r²SCAN run on ordered AlP0.5Sb0.5 [P3m1], +1.5% axial strain in the [11-20] direction (remark: without LO-TO splitting) finished: top optical phonon = 416 cm⁻¹
SevenNet-0 (machine-learned potential) run on AsGa4NP2 [Cm], (001) in-plane biaxial strain of +2.4% (remark: without LO-TO splitting) finished: top optical phonon = 370 cm⁻¹
PBEsol run on δ-Pd2Al3 [P-3m1] (remark: without LO-TO splitting) finished: top optical phonon = 340 cm⁻¹
CHGNet 0.3.0 (machine-learned potential) run on FeP [I4_1md] (remark: without LO-TO splitting) finished: top optical phonon = 351 cm⁻¹
r²SCAN run on ordered Zn0.2Cd0.8S0.4Te0.6 [R3m] (remark: without LO-TO splitting) finished: top optical phonon = 305 cm⁻¹
MACE-MPA-0 (machine-learned potential) run on ordered In0.5Al1.5NAs [Cm], fixed GaAl3N2As2 cell (remark: doubtful: it relaxed to a cell whose proportions differ from the given one's by over 8%; without LO-TO splitting) finished: top optical phonon = 548 cm⁻¹
HSE06 run on CaLaIrCu [Amm2] (remark: without LO-TO splitting) finished: top optical phonon = 184 cm⁻¹
PET-MAD-S 1.6 (machine-learned potential) run on chalcopyrite AgInTe2, uniaxially strained by +2.25% along [110], zero transverse strain (remark: without LO-TO splitting) finished: top optical phonon = 156 cm⁻¹ [lab value: unstrained AgInTe2 (I-42d): highest zone-centre phonon 168 cm⁻¹ (far-infrared reflectivity)]
r²SCAN run on AsNNbTa [Pc] (remark: without LO-TO splitting) finished: top optical phonon = 764 cm⁻¹
r2SCAN+D3(BJ) run on GaCl2I [P-1], at 0.5 GPa (remark: without LO-TO splitting) finished: top optical phonon = 420 cm⁻¹
HSE06 run on AgIr7 [P4/mmm] (remark: without LO-TO splitting) finished: top optical phonon = 212 cm⁻¹
HSE06 run on CoCuPd [Imm2] (remark: doubtful: it relaxed to a cell whose proportions differ from the given one's by over 8%; without LO-TO splitting) finished: top optical phonon = 220 cm⁻¹
HSE06 run on Sc3Sn [P63/mmc] (remark: without LO-TO splitting) finished: top optical phonon = 260 cm⁻¹
BEEF-vdW run on γ-TiAl [P4/mmm], -3% uniaxial strain along [001] (remark: without LO-TO splitting) finished: top optical phonon = 324 cm⁻¹
PET-OMat-S (machine-learned potential) run on CoMnP2Sr [I-4m2] (remark: without LO-TO splitting) finished: top optical phonon = 408 cm⁻¹
PBEsol run on ceria (CeO2) [Fm-3m], -1.5% uniaxial strain along [001] (remark: without LO-TO splitting) finished: top optical phonon = 459 cm⁻¹ [lab value: unstrained CeO2 (cubic fluorite, Fm-3m): highest zone-centre phonon 462 cm⁻¹ (powder, Raman spectroscopy)]